Computed values

## ordered W0.25Mo0.75S2 in P-6m2, hexagonal, under biaxial strain of +1% in the (0001) plane
PET-OMat-S+D3(BJ) (machine-learned potential) results
volume per atom: 18 Å³/atom

## ZrTa2C3 in C2/c, monoclinic
GGA-PBE results
near-Fermi-level density of states (DOS, window half-width ≈ 0.4 eV): 0.291 states/eV per atom
energy relative to the ordered Immm structure: -0.349 meV per atom

## ordered CdSe0.5Te0.5 in R3m, rhombohedral, +2% equibiaxial strain in (0001), other strain components zero
bond-order (force field) results
energy difference ΔE with respect to the unstrained lattice: 7.854 meV per atom
mean biaxial stress (tension positive): 1.937 GPa

## BiSbSTe2 in R3m, rhombohedral
DFT-LDA results
remark: without LO-TO splitting
highest-frequency Γ mode without LO–TO splitting: 209 cm⁻¹

## LaAlNb2O8 in Cm, monoclinic
MACE-MPA-0 (machine-learned potential) results
remark: doubtful: it relaxed to a cell whose proportions differ from the given one's by over 8%
lowest zone-centre optic mode frequency (negative when imaginary): 68.10 cm⁻¹

## MgZnO2 in I41/amd, +0.5% uniaxial strain along [100]
HSE06@PBE results
theoretical band gap E_g: 3.8 eV
observed: Mg0.5Zn0.5O (alloy): band gap 4.5 eV (film)

## WS3 in Pm-3m, cubic, under biaxial strain of +4.5% in the (001) plane
SevenNet-0 (machine-learned potential) results
remark: without LO-TO splitting
highest-frequency Γ mode without LO–TO splitting: 269 cm⁻¹

## MnCo4Ni3 in P-4m2, tetragonal
GGA-PBE results
a-axis length: 3.554 Å
unit cell dimension c: 7.050 Å
density ρ: 8.705 g/cm3
average nearest-neighbour interatomic distance: 2.478 Å
minimum first-shell distance around Mn: 2.513 Å
maximum first-shell bond length around manganese: 2.542 Å

## AuCu3Sn4 in C2/m, monoclinic, under biaxial strain of -0.75% in the (001) plane
GGA-PBEsol results
remark: doubtful
mean biaxial stress (tension positive): -1.156 GPa

## Sr3NbTi2O9 in P4/mmm, tetragonal, under biaxial strain of -3% in the (001) plane
GGA-PBE results
a-axis length: 3.868 Å
unit cell dimension c: 12.19 Å
density ρ: 5.420 g/cm3
average nearest-neighbour interatomic distance: 2.105 Å
minimum first-shell distance around Nb: 1.934 Å
maximum first-shell bond length around niobium: 2.037 Å

## ordered TiNCl0.5Br0.5 in Pmm2, orthorhombic, under biaxial strain of +0.75% in the (001) plane
MACE-MPA-0+D3(BJ) (machine-learned potential) results
volume per atom: 17 Å³/atom

## CuGaSe2 in Pmn21, orthorhombic
GGA-PBE results
volume per atom: 24 Å³/atom
observed: CuGaSe2 (I-42d): volume 21.76 Å³/atom (293 K, diffraction)